| Compound | Space group | Case | measured | Theory | Remark | Result |
|---|---|---|---|---|---|---|
| Ba2HfPbO6 | P4/mmm | - | - | HSE | - | computed electronic band gap 1.59 eV |
| Ta2Si (ditantalum silicide) | I4/mcm | under biaxial strain of +3% in the (100) plane, other dimensions fixed | unstrained Ta2Si (I4/mcm): band gap = 0 eV (metallic, no gap) | GGA-PBEsol | - | computed electronic band gap 0.00 eV |
| CsCl-type HgMn | Pm-3m | under biaxial strain of +3% in the (111) plane, other dimensions fixed | - | MACE-MPA-0 (machine-learned potential) | - | strain energy per atom 17.64 meV per atom; direction-averaged in-plane stress σ_ip (positive for tension) 4.741 GPa |
| VBC | P-6m2 | +2.4% biaxial strain in the (11-20) plane, other dimensions held | - | DFT-LDA | - | average nearest-neighbor distance 1.834 Å; shortest B–neighbor distance in the first coordination shell 1.605 Å; maximum distance from B to its first-shell neighbors 1.613 Å |
| NiFe5O8 | F-43m | - | - | GGA-PBE | - | ρ 5.277 g/cm3; average nearest-neighbor distance 1.934 Å; lattice constant a 8.370 Å; avg. NN distance at the Ni site (4 neighbors) 1.899 Å |
| SiO2 (silicon(IV) oxide) | C2 | under 2.5 GPa | SiO2 (P3221) at ambient pressure: volume = 12.55 Å³/atom (diffraction) | non-SCC DFTB (tight binding) | - | cell volume per atom 15.4 Å³ per atom |
| Li4SbNi3O8 | R-3m | - | - | PBE+U | - | maximum spin magnetic moment on a single atom 1.670 μB |
| layered LiNiO2 | R-3m | -1.5% biaxial strain in the (0001) plane | - | PW91 | - | magnetization M 0.25 Bohr magnetons per atom |
| Mo5W2 | C2/m | - | - | WC | - | cell volume per atom 15.6 Å³ per atom |
| TiTa2Si6 | C222 | - | - | GGA-PBE | - | cell volume per atom 14.5 Å³ per atom |
| GaInSSe | R3m | -1.5% [11-20] uniaxial strain | - | DFT-LDA | - | hole effective mass m_h* harmonically averaged over directions 0.243 m_e |
| Fe2BiAlO6 | C2/m | - | - | GGA-PBE | not the ground state | density of electronic states g(E) within roughly 0.2 eV on either side of the Fermi level 0.300 states/eV per atom; degree of spin polarisation around E_F 13.53 %; maximum spin magnetic moment on a single atom 2.236 μB |
| CrMo6WN8 | Pm | biaxially strained by +2% in the (001) plane | - | DFT-LDA | - | lattice constant a 4.945 Å; unit-cell parameter b 2.855 Å; unit-cell parameter c 11.05 Å; ρ 9.829 g/cm3; average nearest-neighbor distance 2.120 Å; shortest N–neighbor distance in the first coordination shell 2.064 Å |
| PtAg3 | Pm-3m | biaxially strained by +1.5% in the (001) plane | - | PET-OMAD-S (machine-learned potential) | - | cell volume per atom 16.2 Å³ per atom |
| dolomite MgCaC2O6 | - | - | volume = 10.67 Å³/atom (297 K, diffraction) | LDA+U | - | cell volume per atom 10.2 Å³ per atom |
| cubic palladium diselenide | - | initial space group Pbca | PdSe2 (Pbca): band gap = 0.4 eV (thermal gap) | DFT-LDA | - | computed electronic band gap 0.00 eV |
| PtCd2 | Fm-3m | - | - | MACE-MPA-0 (machine-learned potential) | - | cell volume per atom 22.3 Å³ per atom |
| Cu2WS2Se2 | P2 | +3% uniaxial strain along [010] | - | rev-vdW-DF2 | - | cell volume per atom 23.2 Å³ per atom |
| SmOCl (samarium oxide chloride) | P4/nmm | - | - | GGA-PBEsol | - | magnetization M 1.67 Bohr magnetons per atom |
| cubic Ag2O | Pn-3m | - | volume = 17.98 Å³/atom (diffraction) | GGA-PBEsol | - | cell volume per atom 17.4 Å³ per atom |
| B6N5P | R32 | - | - | GFN1-xTB (tight binding) | without LO-TO splitting | maximum zone-center phonon frequency (no LO-TO splitting) 1376 cm⁻¹ |
| AlScBi2O6 | P-6m2 | - | - | SevenNet-0 (machine-learned potential) | - | VRH shear modulus G 39.67 GPa; Young's modulus (Voigt–Reuss–Hill average) 109.4 GPa; single-crystal elastic constant C11 181.0 GPa; single-crystal elastic constant C12 141.6 GPa; single-crystal elastic constant C13 123.7 GPa; single-crystal elastic constant C33 217.0 GPa |
| Co3Cu | P-3m1 | -1.5% biaxial strain in the (11-20) plane | - | PET-OMat-S (machine-learned potential) | - | strain energy per atom 4.710 meV per atom; direction-averaged in-plane stress σ_ip (positive for tension) -4.524 GPa |
| SiC3O8 | C2 | - | - | GGA-PBEsol | - | computed lowest direct bandgap 6.706 eV |